At the SG4 level, hexagonal zinc metatitanate (+1.2% biaxial strain parallel to (0001)) shows a static relative permittivity of 27.5. As measured, unstrained ZnTiO3 (ilmenite, R-3) has a static permittivity of 19 (ceramic, microwave, 10 GHz).
At the r²SCAN level, NbSi4GeC4 [No. 8] shows a volume per atom of 12.6 Å3/atom.
According to rev-vdW-DF2, K2MgGeS4 [I-42m] has a volume per atom of 23.5 Å3/atom.
At the r²SCAN level, Au5Cu [No. 164] shows a ρλ along the c-axis of 10.19 10⁻¹⁶ Ω m².
According to GGA-PBEsol, HfSeH2 [No. 31] has a volume per atom of 11.6 Å3/atom.
At the PET-MAD-S 1.6 (machine-learned potential) level, TlPbGaF6 [No. 143] shows a volume per atom of 15.6 Å3/atom.
At the MS2 level, LuO2 [C2/m] (remark: doubtful: it includes the strain energy of another functional's geometry) shows a ΔHf of -3.10 eV per atom.
At the mTASK level, LaPbO2Br [I4mm] (+2% biaxial strain in the (001) plane, other dimensions held) shows a computed Eg of 4.71 eV.
According to WC, zinc-blende AlP [F-43m] (+1% biaxial strain in the (110) plane) has an energy relative to the unstrained structure of 2.249 meV per atom and an average in-plane stress (tensile positive) of 1.744 GPa.
At the PET-OMAD-S (machine-learned potential) level, monoclinic V6C5 [No. 12] shows a G_Hill of 160.2 GPa, a modulus of elasticity (Hill average) of 394.3 GPa, a ν_VRH of 0.231, a longitudinal acoustic velocity (polycrystalline average) of 8.859 km s⁻¹, a polycrystalline shear wave velocity of 5.243 km s⁻¹ and a Debye temperature from elastic wave velocities of 817.2 K.
According to HSE, YSc5WO12 [No. 1] has a computed lowest direct band-gap energy E_dir of 4.776 eV.
At the GGA-PBEsol level, ordered BeS0.5Se0.5 [No. 115] (+2% biaxial strain parallel to (100)) (remark: without LO-TO splitting) shows a highest-frequency Γ mode without LO–TO splitting of 617 1/cm.
According to r²SCAN, Zr5Ag [P4/mmm] has a volume per atom of 22.2 Å3/atom.
According to DFT-LDA, HfNi4Ga [No. 65] has a volume per atom of 12.3 Å3/atom.
According to PBEsol+D3(BJ), β-GaSe [P63/mmc] (at 2 GPa) has a volume per atom of 22.2 Å3/atom. In experiments on GaSe (P63/mmc) at ambient pressure, the volume is 24.24 Å³/atom (diffraction).
At the r²SCAN level, WCu3 [No. 194] shows a volume per atom of 12.6 Å3/atom.
At the GW (G0W0@r2SCAN) level, HfSSe [No. 156] shows a computed lowest direct band-gap energy E_dir of 2.086 eV.
According to HSE, KZn2BO3Cl2 [R32] (+0.75% biaxial strain in the (0001) plane) has a lattice constant a of 4.994 Å, a unit cell dimension c of 26.60 Å, a density of 2.598 g cm⁻³, a mean nearest-neighbor separation of 1.910 Å, a distance from potassium to the closest atom in its first coordination shell of 3.226 Å and a d_max from K to its first coordination shell of 3.226 Å. In experiments on unstrained KZn2BO3Cl2 (R32), a = 4.962, c = 26.386 Å (293 K, X-ray diffraction).
According to GGA-PBEsol, In6AlSb7 [No. 160] (remark: without LO-TO splitting) has a highest-frequency Γ mode without LO–TO splitting of 302 1/cm.
At the r²SCAN level, Ba2CdH6 [No. 164] shows a static relative permittivity of 18.2.
At the GGA-PBEsol level, ordered MgCdSnSe2.5S0.5 [No. 8] shows a ΔHf of -0.72 eV per atom.
According to HSE, NiAuIn [No. 74] (+2% uniaxial strain parallel to [010]) (remark: without LO-TO splitting) has a highest-frequency Γ mode without LO–TO splitting of 240 1/cm.
At the M06-SX level, SrCuSi [No. 194] shows a DOS within ~0.2 eV of EF of 0.295 states/eV per atom.
According to AM05, Ca2HgF6 [No. 71] (+2.4% biaxial strain parallel to (001)) has a computed lowest direct band-gap energy E_dir of 3.163 eV.
According to TPSSh, AgCuTl2S4 [No. 121] has a computed Eg of 0.17 eV.
At the AM05 level, RuRh2Al3 [P4/mmm] shows a volume per atom of 13.1 Å3/atom.
According to r²SCAN, Al2B2NAs3 [No. 8] has a lowest Γ-point phonon frequency excluding acoustic modes (imaginary reported as negative) of 78.51 1/cm.
At the GGA-PBEsol level, AlPSe4 [I-4] shows a C13 of 21.14 GPa, a C33 of 35.52 GPa, a C44 of 23.73 GPa, a ν_VRH of 0.234, a longitudinal acoustic velocity (polycrystalline average) of 3.140 km s⁻¹ and a polycrystalline shear wave velocity of 1.849 km s⁻¹.
According to HSE, ordered Mg0.25Cd0.5Hg0.25Se [No. 121] (+1.2% biaxial strain parallel to (001)) has a lattice constant a of 6.169 Å, a unit cell dimension c of 12.03 Å, a density of 5.554 g cm⁻³, a mean nearest-neighbor separation of 2.619 Å, a distance from cadmium to the closest atom in its first coordination shell of 2.663 Å and a d_max from Cd to its first coordination shell of 2.663 Å.
According to r2SCAN+rVV10, Mo2IrNi [Pmmm] has a volume per atom of 13.8 Å3/atom.
According to GGA-PBEsol, B3 magnesium selenide (-2.25% biaxial strain parallel to (110)) (remark: without LO-TO splitting) has a highest-frequency Γ mode without LO–TO splitting of 282 1/cm.
At the PET-OMat-S (machine-learned potential) level, ordered Ga0.25Al0.75P0.5Sb0.5 [No. 115] (+1% uniaxial strain parallel to [001]) shows a volume per atom of 25.2 Å3/atom.